DFT results

| Compound | Space group | System | experiment | Method | Remark | Result |
|---|---|---|---|---|---|---|
| zinc-blende-type GaN alloyed with Lu at a cation fraction of 50% | - | 0 GPa, Ga₂₄Lu₂₄N₄₈ quasirandom supercell, single configuration | - | PBEsol | not checked against measurements | a lattice parameter 4.789 Å |
| sphalerite-structure GaN:(Zn,Nb) with 33.3 at.% Zn and 16.7 at.% Nb relative to all cations | - | 0 GPa, Ga₂₄Zn₁₆Nb₈N₄₈ quasirandom supercell, single configuration | - | r2SCAN | not checked against measurements | a lattice parameter 4.590 Å |
| cubic rocksalt (B1) Al₀.₆₇Sc₀.₃₃N with 8.33% gadolinium substitution on the cation sublattice | - | 0 GPa, Al₂₈Sc₁₆Gd₄N₄₈ quasirandom supercell, single configuration | - | r2SCAN | not checked against measurements | a lattice parameter 4.324 Å |
| pyrite-type PtBi2 | Pa-3 | - | a = 6.68 Å (pyrite type) | r2SCAN | without dispersion, so weakly bound layers or chains may lie too far apart | unit-cell parameter a 6.769 Å |
| vacancy-compensated Ga-doped Pca2₁ Hf₀.₅Zr₀.₅O₂, Ga on 12.5% of cation sites and vacancies on 3.12% of O sites | - | film orientation (001), -2% biaxial strain, Hf₁₄Zr₁₄Ga₄O₆₂ simulation cell, one quasi-random structure | - | LDA | not checked against measurements | a lattice parameter 5.088 Å; b-axis lattice parameter 4.875 Å; unit-cell edge c 5.077 Å |
| vacancy-compensated Zn-doped Pca2₁ ZrO₂, Zn on 9.38% of cation sites and vacancies on 4.69% of O sites | - | 0 GPa, Zr₂₉Zn₃O₆₁ quasirandom supercell, single configuration | - | r2SCAN | not checked against measurements | a lattice parameter 5.259 Å; b-axis lattice parameter 5.061 Å; unit-cell edge c 5.122 Å |
| orthorhombic Pca2_1 Hf₀.₅Zr₀.₅O₂:La (6.25% of cation sites) with compensating vacancies on 1.56% and additional uncompensated vacancies on 3.12% of the O sites | - | 0 GPa, Hf₁₅Zr₁₅La₂O₆₁ quasirandom supercell, single configuration | - | r2SCAN | not checked against measurements | a lattice parameter 5.290 Å; b-axis lattice parameter 5.073 Å; unit-cell edge c 5.108 Å |
| rutile TiO2 with 2 Sc for Ti and 1 O vacancy in 8 formula units | - | lowest arrangement found, (101) film clamped to the lattice of IrO2, space group P1, the ideal rutile cell's axes | - | LDA | not checked against measurements | unit cell parameter a 4.604 Å; unit cell parameter b 4.442 Å; cell parameter along the c axis 3.044 Å; V per formula unit 31.06 Å3; largest deviation of α, β or γ from 90° 3.2 deg |
| vacancy-compensated Be-doped Pca2₁ Hf₀.₅Zr₀.₅O₂, Be on 9.38% of cation sites and vacancies on 4.69% of O sites | - | 0 GPa, Zr₁₅Hf₁₄Be₃O₆₁ quasirandom supercell, single configuration | - | HSE06 | not checked against measurements | a lattice parameter 5.236 Å; b-axis lattice parameter 5.016 Å; unit-cell edge c 5.083 Å |
| CuSe2 | Pnnm | axes c < a < b | a = 5.023, b = 6.196, c = 3.747 Å (on the paper's own axes) | r2SCAN | - | unit-cell parameter a 5.027 Å; unit-cell parameter b 6.190 Å; unit-cell edge length c 3.773 Å |
| B2 MgAu | Pm-3m | - | a = 3.27 Å (diffraction) | RPBE | - | unit-cell parameter a 3.342 Å |
| rutile TiO₂ codoped with 2 Sc_Ti and 1 Mo_Ti per 8 f.u. | - | most stable arrangement identified, unstressed, Imm2 (No. 44), ideal rutile frame with a ≤ b | - | r2SCAN+rVV10 | not checked against measurements | unit cell parameter a 4.666 Å; unit cell parameter b 4.666 Å; cell parameter along the c axis 3.040 Å; V per formula unit 33.06 Å3; largest deviation of α, β or γ from 90° 2.7 deg |
| perovskite CaTiO₃ with 3 Ti replaced by Sn in a supercell of 8 formula units | - | stress-free P1 structure, one SQS configuration, axes of the pseudocubic cell with a ≤ b ≤ c | - | PBEsol | not checked against measurements | unit cell parameter a 3.851 Å; unit cell parameter b 3.867 Å; cell parameter along the c axis 3.871 Å; V per formula unit 57.62 Å3; average cation–anion–cation bond angle between linked octahedra 150.3 deg; largest deviation of α, β or γ from 90° 1.5 deg |
| Be and Sn co-doped wurtzite GaN (4.17% and 4.17% of cation sites, respectively) | - | 0 GPa, Ga₄₄Be₂Sn₂N₄₈ quasirandom supercell, single configuration | - | LDA | not checked against measurements | a lattice parameter 3.152 Å; unit-cell edge c 5.137 Å |
| anatase TiO₂:In,H (2 In replacing Ti, 2 interstitial H, 8-formula-unit cell) | - | relaxed to zero stress, lowest-energy configuration sampled, SG P1, axes as in ideal anatase, a ≤ b | - | PBEsol | not checked against measurements | unit cell parameter a 3.775 Å; unit cell parameter b 3.783 Å; cell parameter along the c axis 10.265 Å; V per formula unit 36.64 Å3; largest deviation of α, β or γ from 90° 1.3 deg |
| nonpolar layered hexagonal GaN with its layers held flat and zinc substituting for 2.08% of the cations and oxygen for 2.08% of the anions | - | 0 GPa, Ga₄₇ZnN₄₇O quasirandom supercell, single configuration | - | PBEsol | not checked against measurements | a lattice parameter 3.308 Å; unit-cell edge c 4.728 Å |
| fluorite-type PtGa₂ | - | - | a = 5.92 Å (fluorite, 298 K) | r2SCAN | - | unit-cell parameter a 5.934 Å |
| Be and Hf co-doped wurtzite AlN (25% and 25% of cation sites, respectively) | - | 0 GPa, Al₂₄Be₁₂Hf₁₂N₄₈ quasirandom supercell, single configuration | - | r2SCAN+rVV10 | not checked against measurements | a lattice parameter 3.213 Å; unit-cell edge c 4.825 Å |
| NiAs-type CuSn | P6₃/mmc, hexagonal | - | a = 4.19, c = 5.08 Å (NiAs type) | RPBE | - | unit-cell parameter a 4.2396 Å; unit-cell edge length c 5.1399 Å |
| Li and Ga co-doped wurtzite ZnO (4.17% and 4.17% of cation sites, respectively) | - | 0 GPa, Zn₄₄Li₂Ga₂O₄₈ quasirandom supercell, single configuration | - | LDA | not checked against measurements | a lattice parameter 3.182 Å; unit-cell edge c 5.138 Å |
| Al₅W | P6₃22, hexagonal | - | - | RPBE | - | unit-cell parameter a 4.9389 Å; unit-cell edge length c 8.9398 Å |
| Mg₂Ir₅SiB₂ | P4/mbm, tetragonal | - | a = 9.317, c = 2.894 Å | r2SCAN | - | unit-cell parameter a 9.336 Å; unit-cell edge length c 2.893 Å |
| cubic rocksalt (B1) Ga₀.₇₅Sc₀.₂₅N with 4.17% lutetium substitution on the cation sublattice | - | 0 GPa, Ga₃₄Sc₁₂Lu₂N₄₈ quasirandom supercell, single configuration | - | LDA | not checked against measurements | a lattice parameter 4.279 Å |
| Ga- and F-doped o-ZrO₂ (Pca2₁), Ga on 3.12% of cation sites and F on 1.56% of anion sites | - | 0 GPa, Zr₃₁GaO₆₃F quasirandom supercell, single configuration | - | r2SCAN | not checked against measurements | a lattice parameter 5.292 Å; b-axis lattice parameter 5.067 Å; unit-cell edge c 5.094 Å |